Simulation summary

Formula	Space group	Case	Method	Result	experiment
wurtzite ZnSe	P63mc	-	Boltzmann equation in r2SCAN	Wigner coherence term as a fraction of the total lattice thermal conductivity at 300 K (r2SCAN, Boltzmann transport) 0.31 %; r2SCAN Boltzmann-transport lattice thermal conductivity anisotropy (highest/lowest direction) at 300 K 1.06; r2SCAN BTE phonon thermal conductivity κph in the direction of poorest heat conduction at 300 K 16.62 W/m·K; average relative linewidth ⟨Γ/ω⟩ at 300 K from the r2SCAN phonon Boltzmann equation 0.91 %; isotropic average of the lattice thermal conductivity tensor at 300 K (Boltzmann transport, r2SCAN meta-GGA) 16.94 W/m·K; direction-averaged κL (r2SCAN, 300 K, 20 nm grains) 3.85 W/m·K	ZnSe (F-43m): thermal conductivity = 0.19 W/(cm K) (298 K)
BiLa3Se6	Cmc21, orthorhombic	-	DFT-r2SCAN	ion-clamped dielectric constant 7.71; lowest zone-center optical phonon frequency 12 cm^-1; highest optical phonon frequency for q → 0 including the nonanalytic term 208 cm^-1; average polar-mode frequency ⟨ω⟩ 103 cm^-1	-
orthorhombic CaO3Ti	-	-	DFT-HSE06	κL along a at 300 K (HSE06, BTE) 3.20 W/m·K; lattice contribution to the thermal conductivity along b at 300 K (Boltzmann transport, HSE06 hybrid functional) 2.89 W/m·K; HSE06 lattice thermal conductivity κ_lat in the c direction at 300 K from the phonon Boltzmann equation 2.95 W/m·K; Λ at κ_cum/κL = 0.5 (HSE06 phonon BTE, 300 K) 1.2 nm; κL,avg (300 K, isotopically pure, BTE, HSE06) 3.03 W/m·K; relative weight of the four-phonon channel in the scattering of phonons that carry heat, from HSE06-based Boltzmann transport at 300 K 21.0 %	thermal conductivity = 4.7 W/(m K) (ceramic, 298 K, 2.2% porosity), thermal conductivity = 4.7 W/(m K) (298 K)
AlGaSb2	I-42d, tetragonal	temperature: 300	derived from AMSET without the carriers' screening of phonons (r2SCAN's bands fitted to HSE06's, with spin-orbit coupling), and from the phonons' Boltzmann equation (r2SCAN)	dimensionless figure of merit at 900 K, optimised over electron concentration, with the phonon thermal conductivity scaled from 300 K 0.604	-
orthorhombic GeN2Zn	Pna21, orthorhombic	-	DFT-HSE06	calculated minimum direct band gap 3.28 eV; volumetric mass density 6.06 g/cc; energy above the convex hull of competing phases -200 meV per atom	band gap = 3.2 eV (powder, diffuse reflectance at room temperature)
imiterite (Ag2HgS2)	P21/c, monoclinic	-	DFT-r2SCAN	atomic volume 21 A^3/atom	volume = 20.34 Å³/atom (diffraction)
NaO4V2	Pmmn, orthorhombic	-	r2SCAN, Reuss's bound at 300 K	r2SCAN Reuss-averaged bulk modulus at 300 K 70.8 GPa	-
BFe	I41/amd, tetragonal	-	DFT-r2SCAN	net magnetic moment μ 1.1 μB/atom	BFe (BFe type, Pnma): saturation moment per atom = 0.56 μB (bulk magnetic measurements)